Computed values

| Crystal | Symmetry | Case | Theory | Remark | Computed energy gap [eV] | lab value |
|---|---|---|---|---|---|---|
| ordered GeS0.5Se0.5 | #26 | 2D slab, 1-layer | rev-vdW-DF2 | - | 1.3 | bulk GeS0.5Se0.5 (alloy, Pnma): band gap 1.38 eV (polarised absorption and photoreflectance) |
| GaN | - | (110) film, about 8 Å thick, with Al for the outermost Ga | DFT-LDA | - | 1.6 | - |
| (001) rutile HfO2 surface | - | slab thickness = 11.2 Å | DFT (PBEsol) | doubtful | 3.5 | HfO2 (phase not stated): band gap 6.0 eV (gate dielectric) |
| GeSSe | P3m1 | sheet, 1 layer | HSE06 hybrid DFT | - | 0.7 | - |
| Al2InB3As6 | #8 | - | WC | - | 0.3 | - |
| (11-20) A-La2O3 surface | - | slab thickness = 7.8 Å | DFT (PBE) | - | 2.7 | bulk La2O3 (P-3m1): band gap 6.0 eV |
| ordered Ga0.5Al0.5P0.5Sb0.5 | #160 | - | DFT (PBEsol) | - | 0.3 | - |
| (11-20) InGaAlAs3 surface | #156 | slab thickness = 6.2 Å | HSE06@PBE | - | 1.0 | - |
| CrFeTe2 | #164 | - | DFT (PBEsol) | - | 0.0 | - |
| MnNiSe2 | #160 | 2D slab, 2L | DFT-LDA | - | 0.0 | - |
| (110) ordered Sn0.5Ge0.5Se0.5Te0.5 surface | #99 | slab thickness = 11.8 Å | HSE06@PBE | - | 0.8 | - |
| Lu2AgLiS4 | Pm | - | DFT (PBEsol) | - | 2.1 | - |
| (100) NiCu5 surface | #12 | slab thickness = 6.1 Å | optB88-vdW | - | 0.0 | - |
| (0001) MnCo2 surface | #164 | slab thickness = 17.9 Å | WC | doubtful | 0.0 | - |
| (001) Nb surface | - | slab thickness = 9.9 Å | DFT (PBEsol) | - | 0.0 | bulk Nb (Im-3m): band gap 0 eV (a metal, no gap) |
| (11-20) Ga2CS surface | #160 | slab thickness = 5.3 Å | HSE06@PBE | - | 1.3 | - |
| (110) GaSb surface | - | slab thickness = 8.6 Å | DFT-LDA | - | 0.5 | bulk GaSb (zincblende, F-43m): band gap 0.81 eV (4 K) |
| NbW7C8 | #225 | - | LAK | - | 0.0 | - |
| AlB2 | P6/mmm | (11-20) surface, 10.5 Å film | DFT-LDA | - | 0.0 | - |
| CdCl2 | R-3m | - | r2SCAN+D3(BJ) | - | 4.0 | band gap 6.4 eV (single crystal, near-normal-incidence reflectance) |
| ZnTe | F-43m | (110) surface, 19.3 Å film | HSE06@PBE | - | 2.5 | bulk ZnTe (cubic, F-43m): band gap 2.26 eV (300 K) |
| CrAsSe4 | #10 | 2D slab, 1-layer | DFT-LDA | - | 0.0 | - |
| HfGeO4 | I41/a | (001) surface, 10.5 Å film | HSE06@PBE | - | 5.6 | - |
| NbWTe4 | #8 | 2D slab, 1-layer | r2SCAN+rVV10 | - | 0.0 | - |